- fluorite ThO$_2$: MS2 elastic stiffness coefficient c$_{33}$ 375 GPa, elastic stiffness coefficient c$_{44}$ 78.0 GPa, elastic stiffness coefficient c$_{66}$ 78.0 GPa; vs observed: C44 = 79 GPa (single crystal, ultrasonic pulse echo)
- hexagonal YSi$_2$: r2SCAN+D4 E$_f$ -0.57 eV/atom
- filled skutterudite Ru4CeSb12: HSE06 E$_f$ -0.50 eV/atom
- Tl$_2$SnS$_3$ (No. 12): MS2 cell volume per atom 27.9 Å^3/atom; vs observed: volume = 27.15 Å³/atom (diffraction)
- Pb3Bi(PO4)3 (Cc): BEEF-vdW E$_f$ -1.93 eV/atom
- clausthalite (PbSe): r2SCAN+D3 E$_f$ -0.68 eV/atom; vs observed: formation enthalpy = -99.6 kJ/mol
- Heusler Pd$_2$ZrAl (No. 225): BLYP E$_f$ -0.81 eV/atom
- LaOs4Sb12 (Im-3): optB88-vdW cell volume per atom 24.8 Å^3/atom
- Ca$_{12}$Al$_{14}$O$_{33}$ (No. 82): AM05 cell volume per atom 14.6 Å^3/atom
- K$_3$NaSn$_3$Se$_8$ (No. 125): rev-vdW-DF2 E$_f$ -0.78 eV/atom
- BaFeF$_4$ (No. 36): B3LYP (remark: in its own antiferromagnetic order) magnetization M 0.00 μB/atom
- B$_4$C (No. 8): revPBE (remark: of the electrons alone, at long wavelengths) refractive index n 2.66, birefringence δ 0.0441; vs observed: B4C (R-3m): refractive index = 3.19 (at 18500 nm)
- CsGdCdSe$_3$ (No. 63): r2SCAN+rVV10 E$_f$ -1.59 eV/atom
- Ti$_3$GeC$_2$ (No. 194): r²SCAN E$_f$ -0.95 eV/atom
- BIBO (BiB$_3$O$_6$): revPBE+D3 E$_f$ -2.07 eV/atom
- theta-CuAl$_2$: PBE0 lattice constant a 6.083 Å, lattice parameter c 4.763 Å; vs observed: a = 6.052, c = 4.87 Å (tetragonal)